Formula, Space group, System, Functional, Remark, Calculated lowest direct bandgap [eV], expt.
Cs2LiInCl6, R-3m, biaxially strained by +1.6% in the (0001) plane, HSE06@PBE, -, 4.717, -
GeTi3O8, C2, -, DFT (PBE), -, 3.530, -
vysotskite (palladium sulfide), P4_2/m, -, r2SCAN meta-GGA, -, 0.272, band gap 1.6 eV
rock-salt lithium bromide, Fm-3m, pressure: 6 GPa, HSE06@PBE, -, 7.013, "LiBr (NaCl structure, Fm-3m) at ambient pressure: band gap 7.6 eV"
luzonite-type In0.25Ga0.75As, -, -, HSE06 hybrid DFT, -, 0.757, "In0.25Ga0.75As (alloy, F-43m): band gap 1.18 eV (film, strained on GaAs, optical measurement)"
Y8O8STe3, P4/mmm, -, rSCAN, -, 2.097, -
ordered Si0.75Sn0.25, P-4m2, biaxially strained by +0.8% in the (001) plane, r2SCAN meta-GGA, -, 0.682, -
hexagonal zinc metatitanate, -, -, PBE+U, -, 3.581, band gap 3.1 eV
HfSi2O6, C222, pressure: 2 GPa, HSE06@PBE, -, 6.997, -
HfSiC2, P6_3mc, -, GW (G0W0@PBE), -, 1.465, -
Ga4TeSeS2, P3m1, -, PBE+D3, -, 0.381, -
ordered Ge1.5Si1.5N4, Cc, "+1.5% biaxial strain in (001), no Poisson relaxation", DFT (PBE), -, 2.765, -
KSrCO3F, P-6m2, -, GW (G0W0@PBE), -, 6.801, "optical gap 6.36 eV (single crystal, UV transmission cut-off wavelength)"
MoSnS4, P-6m2, -, HSE03, -, 1.327, -
altaite (lead telluride), -, +1.2% [001] uniaxial strain, PBE0, -, 1.718, "unstrained PbTe (rocksalt, Fm-3m): smallest direct gap 0.32 eV (300 K)"
Pb4SSeTe2, Pm, -, HSE06@PBE, -, 0.840, -
GeBi2Ga2S7, P-3m1, -, HSE06 hybrid DFT, "doubtful: the step to a band edge, which was taken from another method's bands, may not hold here", 1.224, -
LaLuAl2O6, P4/mmm, -, r2SCAN meta-GGA, -, 4.221, -
Al3SbAs2O12, C2, -, PBE0@PBE, -, 5.832, -
GeC (germanium carbide), P3m1, biaxially strained by -1.5% in the (0001) plane, r2SCAN meta-GGA, -, 3.703, -
ordered AlSe0.5S0.5, P3m1, biaxially strained by +0.8% in the (0001) plane, GW (G0W0@PBE), -, 3.439, -
ordered Mg0.5Zn0.5Se, P3m1, -, HSE06@PBE, -, 2.553, -
In8P7As, Fmm2, -, HSE06@PBE, -, 1.182, -
c-boron arsenide, -, -, PBE0@PBE, -, 4.733, "smallest direct gap 4.12 eV (298 K, ellipsometry)"